Simulation summary

CuPbSb [P213] | DFT-PBEsol | atomic volume: 23.1 Å3/atom
body-centered cubic Li, -1.2% uniaxial strain along [001] | OFR2 | atomic volume: 19.7 Å3/atom [experimental value: unstrained Li (Im-3m): volume = 21.61 Å³/atom (293 K, diffraction)]
hexagonal NbTi$_3$Hf$_2$N$_6$ [#187] | PET-OMAD-S (machine-learned potential) | atomic volume: 10.2 Å3/atom
orthorhombic AlIrCoTi [#47] | DFT (r2SCAN) | atomic volume: 13.5 Å3/atom
trigonal In$_2$Ca$_2$S$_5$ [#164] | rVV10 | atomic volume: 25.6 Å3/atom
rhombohedral TaLaCa$_2$O$_6$ [#148], at 5 GPa | hybrid DFT (HSE06) | atomic volume: 14.0 Å3/atom
W3Mn [Cmmm] | DFT-PBEsol | atomic volume: 14.6 Å3/atom
LaYInGa [P4mm] | vdW-DF3-opt2 | atomic volume: 26.0 Å3/atom